{"compound": "double perovskite WMgBa2O6", "method": "rev-vdW-DF2", "remark": "without LO-TO splitting", "highest optical phonon frequency at Γ [cm^-1]": 795, "experiment": "highest zone-centre phonon = 813 cm⁻¹ (powder, Raman)"}